First-principles data

tetragonal Cs3Ag2CrTe3 in P4/nmm | DFT-r2SCAN | net magnetization 0.00 μB/atom
CrB-type manganese monoboride | DFT-PBE | net magnetization 0.87 μB/atom; vs measured: saturation moment per atom = 0.77 μB (10 K, vibrating-sample magnetometry)
orthorhombic zirconium(III) chloride in Pmmn | r2SCAN+D4 | net magnetization 0.00 μB/atom
cubic CdSc2O4 in Fd-3m | DFT-PBE | net magnetization 0.00 μB/atom
rhombohedral K4H2S in R-3m | r2SCAN+rVV10 | net magnetization 0.00 μB/atom
tetragonal Mo5Sb4 in I4/m | DFT-r2SCAN | net magnetization 0.00 μB/atom
hexagonal Zr3RhIr2Al3 in P-62m | DFT-r2SCAN | net magnetization 0.00 μB/atom
rhombohedral MnCr2TcO6 in R3 | r2SCAN+U | net magnetization 0.80 μB/atom